DFT results

Formula	Symmetry	System	Method	Remark	Result	measured
ordered Hf0.5Zr0.5TaS4	P422, tetragonal	at the lattice parameters of HfZrTi2S8	PBEsol	doubtful: the average over energy may be far from the value at the Fermi level itself, and can even change the other way	density of electronic states g(E) within roughly 0.4 eV on either side of the Fermi level 0.566 states/eV per atom	-
magnesium zinc oxide MgZn2O3	P6_3mc, hexagonal	-	PBE	-	computed minimum vertical band gap 1.340 eV	MgZn2O3 (alloy, P63mc): band gap 3.99 eV (film, optical transmission)
ruthenium germanide Ru3Ge	Pm-3m, cubic	-	PET-OMat-S (machine-learned potential)	-	ΔE_f 0.22 eV atom⁻¹	-
ordered In0.5Ga0.25Al0.25Sb	Pmm2, orthorhombic	-	LDA	-	frequency of the lowest Γ-point optical mode (negative values denote imaginary frequencies) 41.76 1/cm	-
Ag	Fm-3m	-	SCAN	-	volume per atom 17.1 Å3/atom	volume 17.06 Å³/atom (diffraction)
alpha-Si3N4	-	[11-20] axis strained by -2.4%, remaining dimensions unchanged	GFN1-xTB (tight binding)	-	elastic strain energy 6.463 meV/atom; uniaxial stress (tension positive) -7.628 GPa	-
WMoS2Se2	P-6m2	-3% biaxial strain in the (0001) plane	rev-vdW-DF2	-	elastic strain energy 28.88 meV/atom; mean in-plane stress (negative in compression) -8.319 GPa	-
ordered AlSb0.75P0.25	P-43m, cubic	[111] axis strained uniaxially by +2%	GLLB-SC	doubtful	effective mass of electrons 0.30 m₀	-
As2 B1 Ga2 Sb1	Cm, monoclinic	-	PET-OMat-S (machine-learned potential)	-	incompressibility 68 GPa	-
Ge1 Mg3 O4	Cmmm, orthorhombic	-	PBE	-	orientationally averaged electronic relative permittivity ε_r,∞ 4.650; frequency of the lowest Γ-point optical mode (negative values denote imaginary frequencies) -40.08 1/cm	-
NaCuO	I4/mmm	-4.5% biaxial strain in the (100) plane	PBE	-	lattice constant c 4.533 Å; ρ_calc 3.826 g/cm³; avg. NN distance r_NN 1.992 Å; d_min(Cu–first shell) 1.844 Å; maximum first-shell Cu–neighbour separation r_max 1.848 Å; lattice strain perpendicular to the (100) planes 3.760 %	unstrained NaCuO (I4/mmm): a = 8.87, c = 4.67 Å (diffraction)
ThCr2Si2-type BaCo2As2	-	moments aligned ferromagnetically	PBEsol	-	magnetic moment per atom 0.20 μB per atom	-
Cl1 Co2 P1	R3m, rhombohedral	under an applied pressure of 4 GPa	LDA	-	magnetic moment per atom 0.29 μB per atom	-
MoTe2	-	sheet, -1.6% uniaxial strain in its plane, at right angles to a shortest lattice vector	PBEsol	-	reciprocal of the direction-averaged inverse hole effective mass 0.717 m₀; elastic strain energy 2.641 meV/atom; uniaxial stress as force per unit width (positive for tension) -1.471 N/m	-
TaMo5N6	C2/m	+1.2% uniaxial strain along [010]	PET-MAD-S 1.6 (machine-learned potential)	-	volume per atom 10.2 Å3/atom	-
ordered Hg0.5Zn0.5S	P3m1, trigonal	ordered P3m1 structure with 38% unlike-atom pairs	PET-OMat-S (machine-learned potential)	-	ΔE_f -0.43 eV atom⁻¹	-